{"formula": "Sn2Ge5Si", "sg": "R3m", "xc": "r2SCAN", "density of states within about 0.4 eV of the Fermi level [states/eV per atom]": 0.058}
{"formula": "(1 1 0)-oriented AuSn4 surface", "sg": "Ccce", "case": "8.5 Å film", "xc": "LDA", "work function [eV]": 4.35}
{"formula": "(1 0 0)-oriented FeAs2 surface", "sg": "Pnnm", "case": "10.5 Å film", "xc": "PBEsol", "remark": "doubtful", "surface energy [J/m²]": 2.37}
{"formula": "Sn2Re2AsS7", "sg": "Cm", "case": "middle pair", "xc": "LDA", "density of states within about 0.4 eV of the Fermi level [states/eV per atom]": 0.302}
{"formula": "NaC", "sg": "I41/acd", "experiment": "formation enthalpy 17.18 kJ/mol for Na2C2 (298 K)", "xc": "PET-OMAD-S (machine-learned potential)", "formation energy [eV per atom]": 0.29}
{"formula": "Li3AgBe4P4", "sg": "I4mm", "case": "neutral P vacancy (site 1 of 3), 24-atom cell", "xc": "PBEsol+D3", "net spin moment of the cell [μB]": 0.903, "largest spin moment on one atom [μB]": 0.158}
{"formula": "(1 1 0)-oriented RuAl2 surface", "sg": "I4/mmm", "case": "4.4 Å film", "experiment": "bulk RuAl2 (Fddd): band gap 0.3 eV (polycrystal, 95% dense, Arrhenius fit of resistivity above 500 K)", "xc": "HSE06", "theoretical band gap [eV]": 0.00}
{"formula": "TiSnS2Se2", "case": "sheet", "xc": "HSE06", "remark": "doubtful: the run may have ended in a false, metastable or unconverged electronic or spin state", "work function [eV]": 6.09}
{"formula": "NbAs2", "sg": "I4/mmm", "xc": "PBEsol", "density of states within about 0.2 eV of the Fermi level [states/eV per atom]": 0.465, "mean Fermi velocity [10⁵ m/s]": 8.114}
{"formula": "BiSb3Se2Te4", "sg": "Pm", "xc": "HSE06", "theoretical band gap [eV]": 0.76}
{"formula": "Ga2AlAs3", "sg": "P3m1", "xc": "HSE06", "theoretical widest gap near the Fermi level [eV]": 1.705, "theoretical gap between filled and empty levels [eV]": 1.705}
{"formula": "Mo2Te3S", "sg": "Cm", "case": "sheet, 2 layers", "xc": "rVV10", "remark": "doubtful", "ionization energy [eV]": 5.32}
{"formula": "Mg4SnSiO8", "sg": "F-43m", "xc": "r2SCAN+D3(BJ)-ATM", "mean electronic relative permittivity": 3.160, "long-wavelength refractive index (mean over directions)": 1.778, "birefringence (extraordinary less ordinary index)": 0.000}
{"formula": "Cd2ZnTe3", "sg": "Imm2", "case": "(100) surface, 4.5 Å film", "xc": "HSE06@PBE", "theoretical smallest direct gap [eV]": 2.809}
{"formula": "Sr4Se3S", "sg": "Pm-3m", "case": "neutral S antisite on the Se site, 32-atom cell, from the pure elements", "xc": "PBE", "formation energy [eV]": -0.15}
{"formula": "(0001)-oriented Lu surface", "sg": "P63/mmc", "case": "8.0 Å film", "xc": "PBE", "density of states within about 0.2 eV of the Fermi level [states/eV per atom]": 1.747}